Within MACE-MPA-0 (machine-learned potential), silicon-site gallium (GaSi) in MnSiN2 in No. 33 (substituted fraction x = 1/8) is found to have a substitutional energy of 2.10 eV. Within LAK, Mg9Te8S in Cm (middle pair) (remark: doubtful: it includes the strain energy of another functional's geometry) is found to have a defect–defect interaction energy (negative if attractive) of -0.125 eV. A (110)-oriented surface of fct FePt (7.6 Å thin film) was studied in DFT (PBEsol), where its work function φ equals 5.08 eV. Within DFT (PBEsol), a (0001)-oriented surface of SiSn in No. 194 (6.9 Å thick hydrogen-passivated film) is found to have a slab thickness between the outermost non-H nuclei of 4.012 Å and a smallest separation between two non-hydrogen atoms of 2.340 Å. A neutral beryllium monovacancy (VBe) in RbBe2BO3F2 in No. 155 (36-atom supercell, elemental reference states) was studied in PET-OMat-S+D3(BJ) (machine-learned potential), where its formation energy E_f equals 9.93 eV. In substituting for Si in CdZnSiO4 in I212121 (1 in 4) was studied in DFT (PBEsol), where its substitutional energy equals 6.86 eV. A (110)-oriented surface of titanium tin sulfide (TiSnS4) in No. 74 (5.0 Å thin film) was studied in DFT (PBE), where its electron affinity χ equals 5.19 eV. Within DFT-LDA, a sheet of VSnS4 in P2/m (1 layer) (remark: doubtful: it includes the strain energy of another functional's geometry) is found to have a heat of formation of -0.65 eV atom⁻¹. Within DFT (PBE), the (001) surface of AlCu in Pmmn (10.3 Å film) is found to have a γ_surf of 1.26 J m⁻². Within AM05, nitrogen-site carbon (CN) (site 2 of 5) in yttrium scandium aluminum nitride (YSc3AlN5) in No. 44 (with 20% carbon) is found to have a computed energy gap between occupied and unoccupied states of 0.000 eV. Mg5Ag2Zn5 intermetallic in No. 6 was studied in DFT (PBEsol), where its Ag–neighbour distance averaged over the 12 closest atoms equals 2.844 Å. Within r2SCAN meta-GGA, S substituting for N in CrMo3C2N2 in P-3m1 (1 in 8) (remark: doubtful) is found to have a lattice constant a of 2.882 Å, a unit cell dimension c of 11.16 Å, a mean dopant-site bond length (CN = 6) of 2.336 Å and a relative change in volume per atom of 3.207 %. Within DFT (PBEsol), a (010)-oriented surface of Ge2SeTe in No. 8 (4.0 Å thin film) is found to have an electron affinity χ of 4.08 eV. A (001)-oriented surface of silver phosphide (AgP2) in No. 14 (14.2 Å thin film) was studied in PET-OMAD-S (machine-learned potential), where its γ_surf equals 1.07 J m⁻². Within r2SCAN meta-GGA, a (110)-oriented surface of roquesite (CuInS2) (9.9 Å thin film) (remark: doubtful: it includes the strain energy of another functional's geometry) is found to have a γ_surf of 0.51 J m⁻². A sheet of Janus SnSSe in P3m1 (3 layers) was studied in HSE06 hybrid DFT, where its computed band gap Eg equals 1.30 eV. In experiments on SnSSe (alloy, P-3m1), the band gap is 1.59 eV (nanostructure, diffuse reflectance).